First-principles data

With hybrid DFT (HSE06), we obtain for TmAgTe2 in P-421m (remark: 4f levels left out) a calculated smallest valence-to-conduction band separation at the same k-point of 1.43 eV and a bandgap calculated with spin–orbit coupling (SOC) of 1.36 eV.

With DFT (r2SCAN), we obtain for the (10-11) surface plane of CdAs2O6 in P-31m, #162 a surface energy σ of 0.91 J/m².

Calculations on Cs3As2Br9 in P-3m1 with r2SCAN+rVV10 yield a heat of formation of -1.24 eV atom⁻¹.

With DFT (r2SCAN), we obtain for ThNi4B in P6/mmm, #191 a heat of formation of -0.47 eV atom⁻¹.

Calculations on Ge2Sb2S5 in P-3m1, #164 with hybrid DFT (HSE06) yield a calculated smallest valence-to-conduction band separation at the same k-point of 0.29 eV and a bandgap calculated with spin–orbit coupling (SOC) of 0.20 eV.

Calculations on Sr2NbMoO6 in C2/m, #12 (no spin) with r2SCAN+rVV10 yield a heat of formation of -2.92 eV atom⁻¹.

In the lab, La2Pd2O5 (P42/m) shows a density of 7.555 g/cm³ (powder, X-ray). Calculations on La2Pd2O5 in P42/m, #84 with DFT (r2SCAN) yield a D_calc of 7.49 g/cm^3, an E_compound − E_competing phases of -60 meV atom⁻¹ and a cohesive energy (E_coh) of 5.76 eV atom⁻¹.

With DFT (r2SCAN), we obtain for Y3Fe2Ga3O12 garnet a largest atomic magnetic moment of 3.97 μ_B, a magnetisation μ_0M of 0.00 T and an energy gain of the FM state over the most stable alternative spin configuration of -15 meV per magnetic atom.

With DFT (r2SCAN), we obtain for the (100) surface plane of ordered Sc0.5In0.5N in Pna21, #33 a valence band maximum below the vacuum level of 4.46 eV.

Calculations on joséite-B (Bi4Te2S) with r2SCAN+D4 yield a bulk elastic modulus of 31 GPa.

With DFT (PBEsol), we obtain for ZrNi4In in F-43m a heat of formation of -0.42 eV atom⁻¹.

Calculations on CrB-type YSi with DFT (r2SCAN) yield an atomic volume of 21.7 A^3/atom.

With DFT (r2SCAN), we obtain for YCu4Al8 in I4/mmm, #139 a bulk elastic modulus of 114 GPa.

With hybrid DFT (HSE06), we obtain for Sm2Sn2O7 in Fd-3m, #227 a D_calc of 7.44 g/cm^3 and an E_compound − E_competing phases of -101 meV atom⁻¹.

Calculations on MgGa2GeN4 in I-42m with hybrid DFT (HSE06) yield a calculated smallest valence-to-conduction band separation at the same k-point of 3.45 eV, a D_calc of 5.27 g/cm^3 and an E_compound − E_competing phases of 26 meV atom⁻¹.

Calculations on YZr26P27 in Fm-3m, #225 with a learned potential, quasi-harmonic to first order, on a structure that the potential relaxed and DFT didn't yield an orientationally averaged coefficient of linear thermal expansion α at 300 K from a machine-learned interatomic potential of 8.3 ×10⁻⁶ K⁻¹, a MLIP-predicted mean CLTE, 300 K to 1000 K of 9.0 ×10⁻⁶ K⁻¹, an average Grüneisen parameter at 300 K from a machine-learning potential of 1.81, a thermal pressure coefficient at 300 K from a machine-learning potential of 3.62 MPa/K, a lattice thermal expansion coefficient (1/a)(da/dT) at 300 K with an ML potential of 8.3 ×10⁻⁶ K⁻¹ and a linear thermal expansion coefficient along the b axis at 300 K from a machine-learned potential of 8.3 ×10⁻⁶ K⁻¹.

Calculations on K3InP2 in Ibam, #72 with DFT (r2SCAN) yield an ε_∞ (r2SCAN) of 5.77.

Calculations on BaPdAl in Pbcm, #57 with DFT (r2SCAN) yield a heat of formation of -0.61 eV atom⁻¹.

With DFT (r2SCAN), we obtain for Tb2SiO5 in P21/c, #14 a bulk elastic modulus of 150 GPa.

Calculations on Ti2IrGa3 in P63/mmc, #194 (no spin) with DFT (r2SCAN) yield an atomic volume of 15.1 A^3/atom.

With DD-RSH-CAM with spin-orbit coupling, we obtain for LaSI in Pbca, #61 a calculated electronic band gap of 3.37 eV.

With DFT (r2SCAN), we obtain for Hf7Re(P2O7)8 in P1 a heat of formation of -2.78 eV atom⁻¹.

Calculations on Gd2ZrO5 in Pnma, #62 with PBEsol ΔSCF, scaled to measurement yield a predicted lowest Ce³⁺ 4f → 5d excitation energy of 3.19 eV.

Experimentally, SiO2 (phase not stated) has a mean surface energy of 0.287 J/m². Calculations on the (100) surface plane of SiO2 in C2/m, #12 with r2SCAN+rVV10 (remark: may be polar) yield a surface energy σ of 1.33 J/m².

With hybrid DFT (HSE06), we obtain for BaMgTe2O7 in Ama2, #40 a calculated smallest valence-to-conduction band separation at the same k-point of 3.93 eV and a bandgap calculated with spin–orbit coupling (SOC) of 3.91 eV.

Calculations on the (210) surface plane of Nb5Si4 in P41212, #92 with DFT (r2SCAN) yield a surface energy σ of 1.99 J/m².

Calculations on AlTa11N12 in R32, #155 with DFT-LDA yield a bulk elastic modulus of 356 GPa.

Calculations on the (10-11) surface plane of YPd6Si4 in P-6m2, #187 with DFT (r2SCAN) yield a surface energy σ of 1.40 J/m².

As measured, CuAl (C2/m) has a volume of 14.03 Å³/atom (diffraction). Calculations on η2-CuAl in C2/m with DFT (r2SCAN) yield an atomic volume of 13.7 A^3/atom.

With an optimally tuned hybrid (PBE-based), we obtain for K2CaH4 in I4/mmm, #139 a calculated smallest vertical gap minus fundamental gap at the optimally tuned hybrid level of 0.08 eV, a tuned fraction of short-range exact exchange of 45.2 % and a quadratic spread of the Wannier function used to tune the functional of 1.80 Å².

With DFT (r2SCAN), we obtain for Fe5Ni4 in I4/mmm, #139 a largest atomic magnetic moment of 3.00 μ_B, a magnetisation μ_0M of 1.95 T, an unsigned degree of spin polarisation at E_F of 34 % and an energy gain of the FM state over the most stable alternative spin configuration of 103 meV per magnetic atom.

With hybrid DFT (HSE06), we obtain for HoAuTeS in P3m1, #156 (remark: 4f levels left out) a calculated electronic band gap of 1.63 eV.